compound	space group	case	observed	functional	remark	result
Co8Si3Ge	Pm	FM	-	DFT-LDA	-	DOS within ~0.4 eV of EF 1.055 states/eV per atom; spin polarization near the Fermi level -10.69 %; largest atomic spin magnetic moment 0.374 μ_B
VS2	Pa-3	-	-	r2SCAN meta-GGA	-	DOS within ~0.4 eV of EF 0.847 states/eV per atom; spin polarization near the Fermi level 39.50 %; largest atomic spin magnetic moment 1.778 μ_B
W3ZrSSe7	P3m1	-	-	PBE+D3(BJ)	-	DOS within ~0.4 eV of EF 0.198 states/eV per atom
T2-V5B2Si	-	under biaxial strain of +2% in the (001) plane	-	r2SCAN meta-GGA	-	DOS within ~0.4 eV of EF 0.456 states/eV per atom; strain energy 14.39 meV/atom; average in-plane normal stress (+ tensile, − compressive) 10.04 GPa
NbTi3O8	C2/m	ε = +2.4% along [100], all other strain components zero	-	DFT (PBE)	doubtful	DOS within ~0.4 eV of EF 0.357 states/eV per atom; spin polarization near the Fermi level 25.04 %
Nb2WMoSe8	Pmm2	-2.25% uniaxial strain along [001]	-	DFT (PBE)	doubtful: the average over energy may be far from the value at the Fermi level itself, and can even change the other way	DOS within ~0.4 eV of EF 0.469 states/eV per atom
β-Co	-	FM	Co (cubic close-packed (fcc), nanocrystalline, Fm-3m): ordered moment = 1.8 μB (film, 21.6 nm, for Co, 300 K, SQUID magnetometry)	WC	-	DOS within ~0.4 eV of EF 1.073 states/eV per atom; spin polarization near the Fermi level -66.98 %; largest atomic spin magnetic moment 1.704 μ_B
TaVS5	Pmm2	-	-	r2SCAN meta-GGA	-	DOS within ~0.4 eV of EF 0.455 states/eV per atom; spin polarization near the Fermi level 49.38 %; largest atomic spin magnetic moment 1.128 μ_B
CuInI4	P-3m1	under biaxial strain of +2.4% in the (0001) plane, other dimensions fixed	-	PBE+D3(BJ)	doubtful	DOS within ~0.4 eV of EF 0.850 states/eV per atom
LiAgGa2	P2/m	-	-	r2SCAN meta-GGA	-	DOS within ~0.4 eV of EF 0.262 states/eV per atom
ScB2N3	P63/mmc	with the lattice vectors of AlB2N3	-	r²SCAN+rVV10	-	DOS within ~0.4 eV of EF 0.217 states/eV per atom
spinel CuCr2Se4	-	uniaxially strained by +0.8% along [001]	unstrained CuCr2Se4 (Fd-3m): ordered moment = 2.81 μB (for Cr, neutron diffraction)	DFT (PBE)	-	DOS within ~0.4 eV of EF 0.329 states/eV per atom; spin polarization near the Fermi level 62.66 %; largest atomic spin magnetic moment 2.982 μ_B
Ti3PtSi4	P21/m	uniaxially strained by +2.4% along [100]	-	DFT (PBEsol)	-	DOS within ~0.4 eV of EF 0.520 states/eV per atom
W2MoN3	P3m1	-	-	DFT (PBE)	-	DOS within ~0.4 eV of EF 0.690 states/eV per atom
WMo2N3	P-3m1	under biaxial strain of +2% in the (0001) plane	-	DFT (PBEsol)	-	DOS within ~0.4 eV of EF 0.460 states/eV per atom; strain energy 16.76 meV/atom; average in-plane normal stress (+ tensile, − compressive) 13.32 GPa
Co3NiSiGe	Pm	-	-	r2SCAN meta-GGA	-	DOS within ~0.4 eV of EF 0.578 states/eV per atom; spin polarization near the Fermi level -33.30 %; largest atomic spin magnetic moment 1.245 μ_B
HfZr5N6	P-6m2	-	-	rSCAN	-	DOS within ~0.4 eV of EF 0.260 states/eV per atom
WMoAl10	P312	-	-	revPBE	-	DOS within ~0.4 eV of EF 0.194 states/eV per atom
Ca3AsBiO7	I4mm	-	-	r2SCAN meta-GGA	-	DOS within ~0.4 eV of EF 0.109 states/eV per atom
Ga2YB3As6	P3m1	-	-	DFT-LDA	-	DOS within ~0.4 eV of EF 0.484 states/eV per atom
hexagonal CuS	-	uniaxially strained by +3.6% along [0001]	-	DFT (PBEsol)	-	DOS within ~0.4 eV of EF 0.313 states/eV per atom
HfV3O8	Pmmm	+4.5% biaxial strain in the (001) plane	-	BLYP	doubtful	DOS within ~0.4 eV of EF 0.572 states/eV per atom; spin polarization near the Fermi level 99.28 %
SnGe10Si	Pm	-	-	GFN1-xTB (tight binding)	-	DOS within ~0.4 eV of EF 0.075 states/eV per atom
ScBP2	Amm2	at 8 GPa	-	TPSS	-	DOS within ~0.4 eV of EF 0.217 states/eV per atom
cubic BaFeO3	Pm-3m	spins alternating (111) planes	-	DFT (PBE)	-	DOS within ~0.4 eV of EF 0.307 states/eV per atom; largest atomic spin magnetic moment 2.888 μ_B; E − EFM (reference started ferromagnetic) 187.3 meV per Fe atom
Ru4CoNiAl6	Cmmm	-	-	r2SCAN meta-GGA	doubtful	DOS within ~0.4 eV of EF 0.420 states/eV per atom; spin polarization near the Fermi level -19.43 %
NbTi2Mo3N6	P3m1	at 2.5 GPa	-	r2SCAN meta-GGA	-	DOS within ~0.4 eV of EF 0.494 states/eV per atom
HfNi6Ge3Si3	P-6m2	-	-	DFT (PBEsol)	-	DOS within ~0.4 eV of EF 0.555 states/eV per atom
Ta4RuS8	P-3m1	-	-	LDA (VWN)	-	DOS within ~0.4 eV of EF 0.501 states/eV per atom
V2WMoS8	Pmm2	under biaxial strain of -0.75% in the (010) plane	-	PBE+D3(BJ)	doubtful	DOS within ~0.4 eV of EF 0.457 states/eV per atom
LiCo6P4	P-6m2	-	-	r2SCAN meta-GGA	-	DOS within ~0.4 eV of EF 0.524 states/eV per atom
TiMo2NiGe8	Pm	under biaxial strain of -3% in the (010) plane	-	DFT (PBEsol)	-	DOS within ~0.4 eV of EF 0.358 states/eV per atom